Simulation summary

rhombohedral Cd7S6Se (R3m, #160) by PET-OMAD-S+D3(BJ) (machine-learned potential) → formation energy -0.64 eV per atom
monoclinic TaSnPtS6 (Cm, #8) by rVV10 → frequency of the lowest Γ-point optical mode (negative values denote imaginary frequencies) 26.73 cm^-1
hexagonal TeAsI (P63mc, #186) by r2SCAN+D3(BJ) → formation energy -0.24 eV per atom
rhombohedral SiP (R-3m, #166), +2% biaxial strain in the (0001) plane by rev-vdW-DF2 → V/N 21.0 Å3/atom; vs experiment: unstrained SiP (Cmc21): volume 20.64 Å³/atom (293 K, diffraction)
TaNbNi4Al6 (I4/mmm) by HISS → calculated band gap 0.00 eV
cubic HfZrMoRh (F-43m, #216) by DFT (PBEsol) → c44 61.63 GPa, direction-averaged Drude plasma frequency 5.214 eV, ρ0λ averaged over transport directions 9.769 10⁻¹⁶ Ω m², Poisson's ratio (Voigt–Reuss–Hill average) 0.311, longitudinal sound velocity vl (polycrystalline) 5.027 km s⁻¹, transverse acoustic velocity vT in polycrystalline form 2.634 km s⁻¹
ZnSnF6 (P312) by DFT (LDA) (remark: doubtful) → hole conductivity effective mass (directional harmonic mean) 2.284 m₀
tetragonal Ag2HgGeTe4 (I-42m, #121), +0.5% biaxial strain in the (100) plane by DFT (r2SCAN) (remark: without LO-TO splitting) → highest-frequency Γ mode without LO–TO splitting 218 cm^-1
tetragonal HfMoSn (I4/mmm, #139) by rev-vdW-DF2 → formation energy -0.05 eV per atom
tetragonal Y2PdAg (P4/mmm, #123), +2% biaxial strain in the (110) plane by PET-OMat-S (machine-learned potential) → strain energy 6.115 meV atom⁻¹, direction-averaged in-plane stress σip (positive for tension) 2.009 GPa
hexagonal WMoTaC3 (P-6, #174), on the lattice of WMoCrC3 by DFT (r2SCAN) → frequency of the lowest Γ-point optical mode (negative values denote imaginary frequencies) 183.3 cm^-1
rhombohedral FrPtF6 (R-3m, #166), +2% biaxial strain in the (0001) plane by hybrid DFT (HSE06) (remark: doubtful: the cell isn't fully relaxed) → calculated band gap 0.00 eV
rhombohedral Cd4MgSe5 (R-3m, #166) by DFT (PBEsol) → incompressibility 70 GPa
rhombohedral Cd2Mg4S5Se (R3m, #160) by r2SCAN+D3(BJ) → formation energy -1.38 eV per atom
monoclinic Li2YRhO4 (P2/m, #10) by WC (remark: doubtful) → hole conductivity effective mass (directional harmonic mean) 2.541 m₀
YScGe2O7 (C2) by DFT (PBEsol) → average electron effective mass 0.47 m₀
monoclinic SnSi4Ge2C (Cm, #8) by HISS → E_mix (ref. SnSi6C and SnGe6C, both Cm) 12.00 meV atom⁻¹
tetragonal LaTaNbRu3 (I4/mmm, #139) by PET-OMat-S (machine-learned potential) (remark: doubtful: the cell and its end members may not have kept one structure) → E_mix (ref. LaNb2Ru3 and LaTa2Ru3, both P4/mmm) 1.247 meV atom⁻¹
2H-MoTe2, -1% biaxial strain in the (0001) plane by rev-vdW-DF2 → V/N 25.2 Å3/atom; vs experiment: unstrained MoTe2 (P63/mmc): volume 24.96 Å³/atom (diffraction)
orthorhombic Rb2CuBr3Cl (Amm2, #38) by MS-B86bl (remark: not the ground state) → magnetization M 0.14 μB/atom
rhombohedral Sn4GeSi3 (R3m, #160), +4.5% shear strain between [1-100] and [0001] by SevenNet-l3i5 (machine-learned potential) → strain energy 1.972 meV atom⁻¹, shear stress component 0.489 GPa
cubic VCo3S4 (P-43m, #215) by BEEF-vdW → V/N 17.3 Å3/atom
orthorhombic Ta2HfW5 (Pmm2, #25) by DFT (PBEsol) → Debye temperature from elastic constants 273.7 K
orthorhombic CdHg4Se3Te2 (Imm2, #44), +1.6% biaxial strain in the (001) plane, other dimensions held by DFT (PBEsol) (remark: without LO-TO splitting) → highest-frequency Γ mode without LO–TO splitting 157 cm^-1